PrP3O9 (C2221): calculated and measured properties

Volume: lab: 13.49 Å³/atom (diffraction) | calculated: DFT-r2SCAN 13.72 Å³/atom; r²SCAN0 13.57 Å³/atom